Computed values

PET-OMAD-S (machine-learned potential) predicts that trigonal BaCd2P2 (space group P-3m1, trigonal) (+3% biaxial strain in the (11-20) plane) has a mean atomic volume of 25.8 Å3/atom.
r²SCAN predicts that tetragonal HgZn4S5 (space group I-4, tetragonal) has an electron effective mass m* of 0.18 m_e.
LDA gives PbZnTe2 (space group R3m) an electron effective mass m* of 0.27 m_e.
r²SCAN predicts that tetragonal ZrIr2Si2 (space group I4/mmm, tetragonal) has a K0 of 228 GPa.
LDA (VWN) predicts that tetragonal VRu8 (space group I4/mmm, tetragonal) has a DOS within ~0.2 eV of EF of 1.192 states/eV per atom.
PET-MAD-S 1.6+D3(BJ) (machine-learned potential) predicts that cubic Cs2SiF6 (space group Fm-3m, cubic) has a ΔEf of -3.48 eV per atom. As measured, it has a formation enthalpy of -2801 kJ/mol (298 K).
EAM (force field) gives tetragonal Pt5Cu3 (space group P4/mmm, tetragonal) an arithmetic mean of the Voigt and Reuss shear moduli of 62.08 GPa, a modulus of elasticity (Hill average) of 169.9 GPa, an elastic modulus C11 of 324.1 GPa, an elastic modulus C12 of 159.5 GPa, an elastic modulus C13 of 190.9 GPa and an elastic modulus C33 of 228.4 GPa.
PBEsol gives tetragonal Hf2PdAs4 (space group P-4m2, tetragonal) (+2.25% shear strain between [110] and [001]) a DOS within ~0.2 eV of EF of 0.333 states/eV per atom, an energy difference ΔE with respect to the unstrained lattice of 1.859 meV atom⁻¹ and a τ of 1.461 GPa.
PBEsol predicts that tetragonal CrCu2ZnN (space group P4/mmm, tetragonal) has a DOS within ~0.2 eV of EF of 0.508 states/eV per atom, a spin polarisation of the electronic states near the Fermi level of 25.86 %, an arithmetic mean of the Voigt and Reuss shear moduli of 73.66 GPa, a modulus of elasticity (Hill average) of 191.9 GPa, an elastic modulus C11 of 256.7 GPa and an elastic modulus C12 of 87.61 GPa.
PBEsol gives tetragonal Sc2NiIn8 (space group P4/mmm, tetragonal) a calculated band gap of 0.00 eV.
MACE-MPA-0 (machine-learned potential) predicts that hexagonal Zr3PtPdNiSi3 (space group P-62m, hexagonal) has a ΔEf of -0.85 eV per atom.
PBEsol predicts that orthorhombic Ca2CdCuO4 (space group Cmmm, orthorhombic) (remark: doubtful: two programs disagree under PBEsol) has an optical extinction coefficient at a wavelength of 589 nm of 1.105.
r²SCAN gives Ta7V (space group Pmmm) an a of 3.269 angstrom, a length of lattice vector b of 4.647 angstrom, a lattice constant c of 9.244 angstrom, a D_calc of 15.58 g cm⁻³, an average nearest-neighbour interatomic distance of 2.791 angstrom and a shortest V nearest-neighbour distance of 2.733 angstrom.
PET-OMat-S (machine-learned potential) gives FeCo7 (space group Fmmm) a mean atomic volume of 11.0 Å3/atom.
HISS gives monoclinic Mg2Y2Rh4SnSi3 (space group C2/m, monoclinic) (P-1 order with 46% unlike pairs) a calculated band gap of 0.00 eV.
r²SCAN gives InGa2BSb4 (space group R3m) an elastic modulus C33 of 126.8 GPa, an elastic modulus C44 of 29.35 GPa, a Poisson's ratio (Voigt–Reuss–Hill average) of 0.261, a Vickers hardness (empirical model) of 4.781 GPa, a vL (polycrystal) of 4.162 km/s and a polycrystalline transverse sound velocity of 2.368 km/s.
r²SCAN predicts that orthorhombic IrGe (space group Pnma, orthorhombic) has a DOS within ~0.2 eV of EF of 0.517 states/eV per atom.
HSE06 predicts that LuVNO (space group P4/mmm) has a mean atomic volume of 11.9 Å3/atom.
HSE06 predicts that orthorhombic MgLa3N (space group Pmmm, orthorhombic) has an elastic Debye temperature θD of 235.6 K.
HSE06 gives trigonal Zr2N2Te (space group P-3m1, trigonal) (+1.5% uniaxial strain along [11-20], other dimensions held) a calculated band gap of 0.00 eV.
HSE06 predicts that hexagonal LaF3 (space group P63/mmc, hexagonal) (+2% uniaxial strain along [0001]) has a calculated direct band gap of 9.629 eV and a median of the optical transition energies of 14.96 eV. Experiment gives unstrained LaF3 (P-3c1) a band gap of 10.0 eV (approximate value).
GLLB-SC gives wurtzite GaP an orientationally averaged effective hole mass (harmonic average) of 0.301 m_e. As measured, GaP (F-43m) has a hole mass of 0.5 m_e (mean value).
r²SCAN gives tetragonal CuO (space group P42/mmc, tetragonal) (+1.5% biaxial strain in the (110) plane) an a of 2.881 angstrom, a lattice constant c of 5.213 angstrom, a D_calc of 6.112 g cm⁻³, an average nearest-neighbour interatomic distance of 1.942 angstrom, a shortest Cu nearest-neighbour distance of 1.942 angstrom and a longest Cu–X distance (X = first-shell neighbor) of 1.942 angstrom. Experimentally, unstrained CuO (C2/c) has a density of 6.45 g/cm³ (298 K).
PET-OMat-S (machine-learned potential) predicts that hexagonal TaMoSi (space group P-62m, hexagonal) has an arithmetic mean of the Voigt and Reuss shear moduli of 120.6 GPa, a modulus of elasticity (Hill average) of 305.4 GPa, an elastic modulus C11 of 384.4 GPa, an elastic modulus C12 of 143.5 GPa, an elastic modulus C13 of 150.0 GPa and an elastic modulus C33 of 307.4 GPa.
HSE06 predicts that orthorhombic MoPd2 (space group Immm, orthorhombic) has a calculated band gap of 0.00 eV.
PBEsol predicts that ScAgSe2 (space group C2/m) (remark: doubtful) has a direction-averaged optical dielectric constant of 10.66 and a directionally averaged long-wavelength refractive index of 3.266.
vdW-DF-C09 gives monoclinic Ba3SrMg2Si4O14 (space group Cm, monoclinic) (+3% uniaxial strain along [010]) a calculated direct band gap of 4.494 eV.
PBEsol predicts that trigonal CaMn2O8 (space group P-3m1, trigonal) (remark: doubtful: it includes the strain energy of another functional's geometry) has a ΔEf of -1.59 eV per atom.
HSE06 predicts that cubic MgZnPt6 (space group Fm-3m, cubic) (-1.6% biaxial strain in the (111) plane) has a mean atomic volume of 14.6 Å3/atom.
OFR2 predicts that monoclinic Nb2WSe6 (space group C2/m, monoclinic) (remark: doubtful) has a DOS within ~0.2 eV of EF of 0.309 states/eV per atom.
r²SCAN gives monoclinic Pd8Sn2Bi (space group C2/m, monoclinic) a D_calc of 11.53 g cm⁻³, an average nearest-neighbour interatomic distance of 2.682 angstrom, an a of 14.75 angstrom, a length of lattice vector b of 4.116 angstrom, a lattice constant c of 6.472 angstrom and a β (conventional cell) of 108.1 deg.
r²SCAN gives CsCl-type MgY a mean atomic volume of 27.8 Å3/atom. When it is measured, the volume is 27.37 Å³/atom (diffraction).